[DFT (PBEsol)] SC16 AsGa: bulk modulus B0 = 68 GPa [lab value: AsGa (cubic, F-43m): bulk modulus = 75 GPa]
[PET-MAD-S 1.6 (machine-learned potential)] orthorhombic Pt2SiSn (Pmc21): bulk modulus B0 = 85 GPa
[optB88-vdW] trigonal GeSSe (P3m1): bulk modulus B0 = 35 GPa
[MACE-MPA-0 (machine-learned potential)] trigonal AlIn2N3 (P-3m1): bulk modulus B0 = 196 GPa
[PET-OMat-S (machine-learned potential)] Ge: bulk modulus B0 = 56 GPa [lab value: bulk modulus = 77.2 GPa]
[PET-OMAD-S (machine-learned potential)] hcp Al (P63/mmc): bulk modulus B0 = 78 GPa [lab value: Al (Fm-3m): bulk modulus = 75.2 GPa]
[PBE+D3(BJ)] Pb4C3Ge (P-4m2): bulk modulus B0 = 62 GPa
[MACE-MPA-0 (machine-learned potential)] rhombohedral Al3O6Ti (R3): bulk modulus B0 = 215 GPa
[PET-OMat-S (machine-learned potential)] cubic GeSb (Fm-3m), at the lattice parameters of SnSb: bulk modulus B0 = 24 GPa
[PET-MAD-S 1.6 (machine-learned potential)] rhombohedral S2Se2TeZn5 (R3m): bulk modulus B0 = 62 GPa
[PBE+rVV10L] cubic NSc: bulk modulus B0 = 204 GPa [lab value: bulk modulus = 221 GPa (powder, synchrotron XRD in a diamond anvil cell to 53.9 GPa)]
[MACE-MPA-0 (machine-learned potential)] Sr2RuTaO6 (P4/mmm): bulk modulus B0 = 159 GPa
[MACE-MPA-0 (machine-learned potential)] rhombohedral BCr2LaO6 (R32) (remark: not the ground state): bulk modulus B0 = 150 GPa
[PET-OMat-S (machine-learned potential)] cubic Co2PbV (Fm-3m): bulk modulus B0 = 143 GPa
[MACE-MPA-0 (machine-learned potential)] RuSi (P213), on the lattice of CoSi: bulk modulus B0 = 468 GPa
[DFT (LDA)] GaP: bulk modulus B0 = 90 GPa [lab value: bulk modulus = 88.7 GPa]
[PET-OMAD-S (machine-learned potential)] monoclinic C2MgN4Pb (C2/m): bulk modulus B0 = 71 GPa
[PET-OMat-S (machine-learned potential)] trigonal Ge4PbSn (P3m1): bulk modulus B0 = 44 GPa
[DFT (r2SCAN)] chalcopyrite As2MgSi: bulk modulus B0 = 66 GPa
[rigid-ion Morse (force field)] orthorhombic O4SiTi (Cmmm), at 5 gigapascals: bulk modulus B0 = 291 GPa
[DFT (PBE)] monoclinic SSeSn4Te2 (P2/m): bulk modulus B0 = 46 GPa
[DFT (LDA)] Pd: bulk modulus B0 = 228 GPa [lab value: bulk modulus = 195.4 GPa (0 K, low-temperature limit)]
[PET-OMat-S (machine-learned potential)] TiCo2NiSi2 (Pmc21): bulk modulus B0 = 155 GPa
[r²SCAN+D3(BJ)] CdZn2Se3 (P3m1): bulk modulus B0 = 62 GPa